Computed values

Compound; Symmetry; Case; expt.; Functional; Remark; Result
LaPtSn; P-6m2; -3.6% biaxial strain in the (11-20) plane; -; rMS-RPBEl; doubtful; elastic strain energy 20.52 meV per atom
tetragonal MnZn3Se4; P-42m; -; -; PBEsol; -; bulk modulus B 62 GPa
monoclinic In2Al2S2TeSe; Pm; -; -; PBEsol; -; E_form -0.5 eV atom⁻¹
tetragonal MoVSi; P4/nmm; -; -; PBEsol+SOC; doubtful: it includes the strain energy of another functional's geometry; E_form -0.4 eV atom⁻¹
tetragonal Ta3In; P4/mmm; -; -; PET-MAD-S 1.6 (machine-learned potential); -; "G_VRH 61.21 GPa; VRH-averaged elastic modulus E 160.8 GPa; elastic stiffness constant C11 188.1 GPa; elastic stiffness constant C12 112.5 GPa; elastic stiffness constant C13 119.6 GPa; elastic stiffness constant C33 214.0 GPa"
cubic Ni4In5Sn3; P-43m; -; -; HSE06; -; Γ-point frequency of the computational cell's topmost phonon branch 197.7 cm-1
Pb2CuS3; Immm; -; -; HSE12; -; lowest optical-branch frequency at the BZ center (negative for an imaginary mode) -41.92 cm-1
RbAgS; P63/mmc; -; -; PBEsol; -; "elastic stiffness constant C33 42.89 GPa; elastic stiffness constant C44 15.75 GPa; Voigt-Reuss-Hill Poisson ratio ν_VRH 0.269; vL (polycrystal) 3.664 km s⁻¹; speed of sound (shear waves, polycrystal) 2.061 km s⁻¹; Debye temperature (elastic) 230.1 K"
tetragonal YCuOS; P4/nmm; pressure: 5 GPa; -; r2SCAN; without LO-TO splitting; highest optical phonon frequency at Γ 574 cm-1
FeSi-type rhenium monosilicide; -; -; volume 13.61 Å³/atom (diffraction); PET-OMat-S (machine-learned potential); -; atomic volume 14 A^3/atom
monoclinic NiC2N2SeS; Cm; uniaxial strain ∥ [010]: -1.5%; -; HISS; -; net spin moment 0.3 μ_B/atom
monoclinic Mn2BiSe; C2/m; -; -; HSEsol; -; net spin moment 2.3 μ_B/atom
triclinic Au2HPS4; P1; -; -; TASK; doubtful; effective mass of electrons 0.96 mₑ
orthorhombic Li2SnS3; Imm2; -; -; LDA; -; E_form -1.0 eV atom⁻¹
orthorhombic Co2RhNi3Sc6; Immm; -; -; r2SCAN; without LO-TO splitting; highest optical phonon frequency at Γ 293 cm-1
rhombohedral SrLa2HfO6; R3; -; -; rMGGAC; -; effective mass of electrons 0.72 mₑ